Computed values

[DFT-r2SCAN] ZrCaSb [I4/mmm]: shear modulus of elasticity = 35 GPa, modulus of elasticity = 87 GPa
[DFT-r2SCAN] tetragonal Ni12P5: net magnetization = 0.0 Bohr magnetons per atom
[DFT-r2SCAN] Pd2Ca2Sb [C2/c]: shear modulus of elasticity = 26 GPa, modulus of elasticity = 70 GPa
[HSE06, as a correction to r²SCAN+rVV10] Mg3TeO6 [R-3], (11-20) surface (remark: about 0.6 eV more on a face of like energy): ionisation energy (IE) of the most stable crystal face calculated with HSE06 = 6.82 eV, HSE06 electron affinity = 1.38 eV
[DFT-r2SCAN] (001) Bi5CsS8 surface [C2/m] (remark: perhaps lowered by a distortion): surface energy σ = 0.2 J/m^2
[DFT-HSE06] Ag2GaAlO4 [P-3m1]: atomic volume = 12 Å^3/atom
[r²SCANh] wurtzite-stannite copper cadmium germanium sulfide [Pmn2_1]: calculated minimum direct band gap = 1.55 eV, calculated band-gap energy (incl. SOC) = 1.55 eV, mass per unit volume = 4.62 g/cm³, ΔE vs. competing phases = -16 meV per atom [lab value: band gap = 2.04 eV (powder, external quantum efficiency edge), band gap = 2.05 eV (orthorhombic wurtzite-like, quoted from earlier experiment), density = 4.6 g/cm³ (orthorhombic, from X-ray cell)]
[r²SCAN, from the Fermi surface] Al5Cu2Th [Immm]: mean intraband plasma frequency = 4.31 eV